First-principles data

Q: What does DFT (PBEsol) give for CoPt<sub>6</sub>Sn [P4/mmm] (under biaxial strain of +2% in the (001) plane, other dimensions fixed) (remark: doubtful)?
A: The magnetocrystalline anisotropy energy (positive for an easy axis) is 0.003 meV atom⁻¹ and the MAE density (easy axis if positive) is 0.034 MJ/m³.

Task: estimate the EAM (force field) result for NiPtCu<sub>12</sub> [P-1].
Answer: volume per atom 12 A^3/atom

Task: estimate the HSE06+D3(BJ) result for C<sub>4</sub>H<sub>12</sub>CdI<sub>2</sub>N<sub>4</sub>S<sub>4</sub> [Fdd2].
Answer: theoretical minimum direct band gap 3.464 eV

Task: estimate the r2SCAN meta-GGA result for MnCu<sub>4</sub>Sn [R3m].
Answer: mean density of states in a window of roughly ±0.4 eV centred on E<sub>F</sub> 0.184 states/eV per atom and largest local spin magnetic moment μ<sub>spin</sub> 4.320 Bohr magnetons
In experiments on MnCu4Sn (F-43m), the ordered moment is 4.7 μB (for Mn, at 22 K, by neutron diffraction).

Q: What does DFT (PBEsol) give for Fe<sub>6</sub>Cu<sub>3</sub>PdRu<sub>2</sub> [P4/mmm] (using the Fe<sub>6</sub>Cu<sub>3</sub>PdNi<sub>2</sub> cell parameters)?
A: The mean density of states in a window of roughly ±0.4 eV centred on E<sub>F</sub> is 0.968 states/eV per atom, the spin polarization near the Fermi level is -25.20 % and the largest local spin magnetic moment μ<sub>spin</sub> is 2.707 Bohr magnetons.

Q: What does SCAN+rVV10 give for RaMgSbH [P3m1] (using the RaMgAsH cell parameters)?
A: The electron effective mass m* is 0.31 m_0.

Q: What does DD-PBE0 give for Bi<sub>2</sub>OS<sub>2</sub> [P4/nmm] (ε<sub>biax</sub> = -0.75% in the (001) plane)?
A: The theoretical band-gap energy is 1.2 eV.
When unstrained Bi2OS2 (tetragonal layered, CeOBiS2 type, P4/nmm) is measured, the band gap is 0.99 eV (powder, diffuse reflectance).

Q: What does PET-OMat-S (machine-learned potential) give for Ge<sub>2</sub>SiN<sub>4</sub> [Fd-3m] (ε<sub>biax</sub> = -2.25% in the (001) plane)?
A: The strain energy per atom is 15.17 meV atom⁻¹ and the mean in-plane normal stress in the tension-positive convention is -11.71 GPa.

Task: estimate the PET-OMAD-S (machine-learned potential) result for Pb<sub>3</sub>CdTe<sub>4</sub> [R-3m].
Answer: isotropic shear modulus μ (Hill approximation) 16.30 GPa, Hill-averaged Young's modulus 43.36 GPa, C11 61.56 GPa, C12 32.27 GPa, C13 34.87 GPa and C33 56.01 GPa

Task: estimate the PET-OMat-S (machine-learned potential) result for ZrCu<sub>4</sub>Ga [F-43m].
Answer: volume per atom 14 A^3/atom

Q: What does HSE06 hybrid DFT give for GdOH [R-3m] (under biaxial strain of +3% in the (0001) plane, other dimensions fixed)?
A: The magnetic moment is 2.3 μB per atom.

Q: What does DFT (PBEsol) give for MgCoPt<sub>2</sub>B [P4/mmm]?
A: The formation energy per atom is -0.4 eV/atom.

Task: estimate the r2SCAN meta-GGA result for InPtAu6 [I4/mmm].
Answer: formation energy per atom -0.1 eV/atom

Q: What does SOGGA give for HfZr<sub>3</sub>Ti<sub>3</sub>Ga [P3m1]?
A: The volume per atom is 19 A^3/atom.

Q: What does DFT (PBEsol) give for Ta6WMo [I4/mmm] (-0.5% biaxial strain in the (110) plane)?
A: The volume per atom is 17 A^3/atom.

Q: What does r2SCAN meta-GGA give for Al<sub>7</sub>P<sub>2</sub>Bi<sub>3</sub>Sb<sub>2</sub> [Cm]?
A: The electron effective mass m* is 0.14 m_0.

Task: estimate the SCAN result for AgNaIn<sub>2</sub>Te<sub>4</sub> [I-42m].
Answer: electron effective mass m* 0.09 m_0

Q: What does GFN1-xTB (tight binding) give for BAl<sub>4</sub>P<sub>4</sub>As [I-4]?
A: The isotropic shear modulus μ (Hill approximation) is 42.27 GPa, the Hill-averaged Young's modulus is 107.9 GPa, the C11 is 126.9 GPa, the C12 is 50.40 GPa, the C13 is 61.27 GPa and the C33 is 122.2 GPa.

Q: What does rSCAN give for MgPtNiIn [F-43m]?
A: The volume per atom is 16 A^3/atom.

Task: estimate the SevenNet-l3i5+D3(BJ) (machine-learned potential) result for NaLaSn<sub>2</sub>O<sub>6</sub> [P4/mmm] (remark: without LO-TO splitting).
Answer: ω<sub>max</sub>(Γ) 756 cm⁻¹

Task: estimate the SevenNet-l3i5 (machine-learned potential) result for Ba2NiO4 [Fd-3m].
Answer: incompressibility 78 GPa

Task: estimate the r2SCAN meta-GGA result for Pd7In [I4/mmm] (-3% uniaxial strain along [001]).
Answer: mean density of states in a window of roughly ±0.2 eV centred on E<sub>F</sub> 1.195 states/eV per atom and σ<sub>uniaxial</sub> (tensile > 0) -1.862 GPa

Task: estimate the DFT (PBEsol) result for Rh<sub>5</sub>Co [P4/mmm].
Answer: lattice parameter a 2.660 angstrom, c 11.06 angstrom, density 12.17 g/cm^3, mean distance to the closest neighbouring atom 2.608 angstrom, minimum first-shell distance around Co 2.556 angstrom and largest Co–ligand distance in the first coordination shell 2.660 angstrom

Task: estimate the DFT (PBEsol) result for Nb<sub>5</sub>VRhNi [Pmm2].
Answer: mean density of states in a window of roughly ±0.2 eV centred on E<sub>F</sub> 0.919 states/eV per atom

Q: What does DFT (PBEsol) give for Pb<sub>2</sub>Cd<sub>2</sub>S<sub>3</sub>Se [R3m]?
A: The density is 7.280 g/cm^3, the mean distance to the closest neighbouring atom is 2.794 angstrom, the lattice parameter a is 4.038 angstrom, the c is 39.46 angstrom and the average Cd-site bond length (6 nearest neighbors) is 2.757 angstrom.

Task: estimate the HSE06 hybrid DFT result for RuZn<sub>2</sub>Cu<sub>4</sub> [R3m] (remark: doubtful: it includes the strain energy of another functional's geometry).
Answer: formation energy per atom 0.1 eV/atom

Q: What does r2SCAN meta-GGA give for RuCo<sub>5</sub>Cu<sub>2</sub> [P-6m2] (sheared by +1.12% between the [11-20] and [0001] axes)?
A: The mean density of states in a window of roughly ±0.2 eV centred on E<sub>F</sub> is 0.847 states/eV per atom, the spin polarization near the Fermi level is -51.96 % and the largest local spin magnetic moment μ<sub>spin</sub> is 1.856 Bohr magnetons.

Q: What does DFT (PBEsol) give for SrPb<sub>3</sub>Zr<sub>2</sub>S<sub>4</sub>Te<sub>4</sub> [Amm2] (using the Ba<sub>3</sub>SrZr<sub>2</sub>S<sub>4</sub>Te<sub>4</sub> cell parameters) (remark: doubtful: a control may not isolate what it is meant to, or may not be quite as described)?
A: The theoretical band-gap energy is 0.3 eV.

Q: What does rev-vdW-DF2 give for PdNiGe2 [P21/m] (-3.6% uniaxial strain along [001])?
A: The theoretical band-gap energy is 0.0 eV.

Task: estimate the SevenNet-l3i5 (machine-learned potential) result for ytterbium monoselenide [Pm-3m] (using the PuSe cell parameters) (remark: without LO-TO splitting).
Answer: ω<sub>max</sub>(Γ) 84 cm⁻¹

Q: What does DFT-LDA give for CdI2-type vanadium ditelluride (ε<sub>biax</sub> = +1.5% in the (0001) plane) (remark: doubtful)?
A: The strain energy per atom is 3.805 meV atom⁻¹ and the mean in-plane normal stress in the tension-positive convention is 1.919 GPa.

Q: What does r2SCAN meta-GGA give for Ba<sub>2</sub>Fe<sub>2</sub>OSe<sub>2</sub>F<sub>2</sub> [I4/mmm]?
A: The volume per atom is 19 A^3/atom.
As measured, Ba2Fe2OSe2F2 (I4/mmm) has a volume of 19.08 Å³/atom (293 K, diffraction).